DFT results

When NbCo2Cu [Fm-3m] is calculated with r²SCAN, the average volume per atom is 12 A^3/atom.

We ran HSE on chalcopyrite copper indium ditelluride (-1.5% biaxial (110) strain at constant perpendicular cell length) and found that its mean NN distance is 2.630 Å, its minimum first-shell coordination distance d_min of Cu is 2.578 Å and its longest Cu bond length in the first coordination shell is 2.584 Å.

We ran r2SCAN+D3(BJ) on laitakarite (Bi4Se3) [R-3m] (under uniaxial strain of -3% in the [1-100] direction) and found that its average lateral strain is 1.299 %.

In experiments on SiO2 (P1), the volume is 14.74 Å³/atom (diffraction). We ran HSE on SiO2 [P1] and found that its average volume per atom is 17 A^3/atom.

We ran r2SCAN+D3(BJ)-ATM on Ca3AsF3 [P2_1/m] (remark: without LO-TO splitting) and found that its highest phonon wavenumber at q = 0 (without LO–TO splitting) is 473 cm-1.

We ran LDA on AuAg3In2 [Amm2] and found that its DOS within ~0.2 eV of EF is 0.301 states/eV per atom.

When LaAgSi [I41md] is calculated with HSE, the E_f is -0.6 eV/atom.

We ran r²SCAN on LaPd2Pt2Ag [Imm2] and found that its DOS within ~0.4 eV of EF is 0.618 states/eV per atom.

When MgHF [I212121] is calculated with HSE, the computed Eg is 6.2 eV.

We ran GGA-PBEsol on NiCu2 [C2/m] (fixed PtCu2 cell) and found that its computed Eg is 0.0 eV.

When Ba2Te2SeS [P1] (-2.4% biaxial strain in the (001) plane) is calculated with vdW-DF (remark: doubtful), the E_strain is 7.742 meV/atom.

When Y2BiO2 [I4/mmm] is calculated with LDA, the DOS within ~0.2 eV of EF is 0.117 states/eV per atom.

We ran HISS on cassiterite (tin(IV) oxide) (+1.6% [110] uniaxial strain, lateral dimensions fixed) and found that its lowest ω_opt(Γ) (< 0 if imaginary) is 150.1 cm-1.

When NbIr5Al4 [P4/mmm] is calculated with BEEF-vdW, the computed Eg is 0.0 eV.

In experiments on unstrained GaTe (layered, C2/m), the band gap is 1.8 eV (0 K). We ran HSE06+D3(BJ) on monoclinic gallium monotelluride (+4.5% [010] uniaxial strain, lateral dimensions fixed) and found that its computed minimum direct band gap is 1.349 eV.

We ran GGA-PBEsol on NbTi3 [I4/mmm] and found that its average volume per atom is 17 A^3/atom.

When Ta8MnMo [P-1] (at 2.5 GPa) is calculated with GGA-PBEsol, the average volume per atom is 16 A^3/atom.

When Fe3GaSi2 [P6/mmm] (under biaxial strain of +0.8% in the (0001) plane) is calculated with HSE03, the computed Eg is 0.0 eV.

We ran r²SCAN on TaTi2Co9 [P-3m1] (remark: doubtful: the cell and its end members may not have kept one structure) and found that its ΔE_mix vs. Pm-3m TiCo3 and Pm-3m TaCo3 is 65.83 meV/atom.

We ran r²SCAN on ordered Rb0.5K0.5HCl2 [I422] and found that its lowest ω_opt(Γ) (< 0 if imaginary) is 49.33 cm-1, its relative permittivity εr (electronic contribution, averaged over directions) is 2.425, its n∞ (orientational average) is 1.557 and its extraordinary minus ordinary refractive index is -0.118.

In experiments on CaWO4 (I41/a), a = 5.26, c = 11.35 Å (scheelite) and the density is 6.06 g/cm³ (phosphor). When calcium wolframate [I4_1/a] is calculated with r²SCAN, the a-axis lattice constant is 5.243 Å, the c is 11.34 Å, the ρ is 6.135 g cm⁻³ and the mean NN distance is 1.897 Å.

When Ti2Rh2BiAs [P-4m2] is calculated with HSE (remark: without LO-TO splitting), the highest phonon wavenumber at q = 0 (without LO–TO splitting) is 292 cm-1.

We ran r²SCAN on CdHgIn2F10 [P-1] and found that its arithmetic mean of the Voigt and Reuss shear moduli is 13.59 GPa, its E_VRH is 33.68 GPa, its Hill-averaged Poisson ratio is 0.239, its polycrystalline longitudinal elastic wave velocity vl is 2.659 km s⁻¹ and its isotropic aggregate VS is 1.557 km s⁻¹.

We ran CAM-B3LYP on Tl2MnSnSe4 [I-42m] (fixed Tl2MnSnTe4 cell) and found that its computed Eg is 3.8 eV.